Computed values

We ran r2SCAN meta-GGA on Rb2TlI3 (Immm, #71) (+1.5% biaxial strain in the (001) plane, other dimensions held) (remark: without LO-TO splitting) and found that its maximum zone-center phonon frequency (no LO-TO splitting) is 78 1/cm. When ScGa3Al2 (P-3m1, #164) (on the lattice of YGa3Al2) is calculated with MS2, the near-Fermi-level density of states (DOS, window half-width ≈ 0.2 eV) is 0.232 states/eV per atom. When YGaAl2N4 (P-42m) (on the lattice of InGaAl2N4) is calculated with r2SCAN meta-GGA, the hole effective mass (harmonic mean over directions) is 1.645 mₑ. When BaAuIn2Ge (I4mm) is calculated with DFT (PBEsol), the V/N is 25.2 Å^3/atom. We ran MACE-MPA-0 (machine-learned potential) on Mg3Zn3S2Se4 (Cm) (+1% uniaxial strain along [010]) (remark: without LO-TO splitting) and found that its maximum zone-center phonon frequency (no LO-TO splitting) is 321 1/cm. When Nb7Mo (I4/mmm, #139) is calculated with GFN1-xTB (tight binding), the V/N is 18.6 Å^3/atom. When Pd5Hg (C2/m, #12) is calculated with r2SCAN+D3(BJ)-ATM+SOC, the near-Fermi-level density of states (DOS, window half-width ≈ 0.4 eV) is 1.188 states/eV per atom. When Ca2SnGeS4 (P2/m) is calculated with r2SCAN meta-GGA (remark: without LO-TO splitting), the maximum zone-center phonon frequency (no LO-TO splitting) is 265 1/cm. We ran optPBE-vdW on KFePb2O6 (R3, #146) (remark: not the ground state) and found that its E_form is -1.28 eV per atom. We ran HSE06 hybrid DFT on Al7As2Sb5 (R3m, #160) and found that its calculated direct gap Eg,dir is 1.106 eV. We ran r2SCAN-L on Cu3Au-type ZrPt3 and found that its V/N is 16.6 Å^3/atom. Experimentally, ZrPt3 (Pm-3m) has a volume of 15.88 Å³/atom (diffraction). We ran DFT (PBEsol) on MgZn2Te3 (C222_1, #20) (on the lattice of CdZn2Te3) and found that its calculated electronic band gap is 1.49 eV.